Computed values

DD-PBE0 predicts that AlGa₂P₂As (space group No. 8) (ε = +1.6% along [100], all other strain components zero) has a theoretical band gap of 1.87 eV.
HSE06 gives Co4Rh (space group I4/m) (+2% biaxial strain in the (001) plane) a volume of 12.3 Å³ per atom.
LDA predicts that thortveitite-type Sc2Ge2O7 (space group C2/m) has a theoretical band gap of 4.32 eV.
PET-OMat-S (machine-learned potential) predicts that CrAs₂ (space group No. 194) has a lowest optical phonon at the zone centre (negative if imaginary) of 52.69 cm⁻¹.
AM05 gives Ge₅STe₄ (space group No. 12) (remark: doubtful: it includes the strain energy of another functional's geometry) a formation energy of -0.06 eV per atom.
EAM (force field) predicts that Ag₃Cu (space group No. 187) has a lowest optical phonon at the zone centre (negative if imaginary) of 51.19 cm⁻¹.
PBEsol predicts that Ru₄ZrMg (space group No. 216) (cell parameters taken from MgZrFe₄) has a density of states within about 0.2 eV of the Fermi level of 0.832 states/eV per atom.
HSE06 gives La2NiRhGe6 (space group Amm2) a bulk modulus of 104 GPa.
PBEsol predicts that LaPdP (space group F-43m) has a hole mass (harmonic mean over directions) of 0.213 m_e, an elastic constant C11 of 148.1 GPa, an elastic constant C12 of 76.78 GPa and an elastic constant C44 of 0.04 GPa.
PBEsol predicts that MgNaBN₂ (space group No. 119) has a static dielectric constant of 6.0.
PBEsol gives AgTlSe2 (space group R-3m) (-1.2% biaxial strain in the (11-20) plane) a volume of 22.3 Å³ per atom. In the lab, unstrained AgTlSe2 (P-31m) shows a volume of 28.01 Å³/atom (diffraction).
HSE06 gives RuMn₂C₆N₆ (space group No. 162) (remark: not the ground state) a formation energy of -0.04 eV per atom.
r2SCAN predicts that PdSn (space group P63/mmc) (on the lattice of AuSn) has a density of states within about 0.2 eV of the Fermi level of 0.519 states/eV per atom, a mean Fermi velocity of 8.092 10⁵ m/s, a Drude plasma energy (mean over directions) of 6.964 eV, a Drude plasma energy (in the basal plane) of 7.670 eV, a Drude plasma energy (along c) of 5.276 eV and a resistivity times mean free path, ρλ (mean over directions) of 9.790 10⁻¹⁶ Ω m².
Stillinger-Weber (force field) predicts that Zn₄Cd₂S₃Se₃ (space group No. 156) has a shear modulus (Hill average) of 34.69 GPa, a Young's modulus (Hill average) of 89.69 GPa, an elastic constant C11 of 115.5 GPa, an elastic constant C12 of 50.74 GPa, an elastic constant C13 of 46.35 GPa and an elastic constant C33 of 131.9 GPa.
HSE06 predicts that ScAgNiSn (space group F-43m) has a formation energy of -0.43 eV per atom.
HSE06 predicts that hexagonal WC (space group P-6m2) (-1.5% biaxial strain in the (11-20) plane) has a density of states within about 0.2 eV of the Fermi level of 0.095 states/eV per atom, an energy relative to the unstrained cell of 14.99 meV/atom and a mean in-plane stress, positive in tension of -16.06 GPa.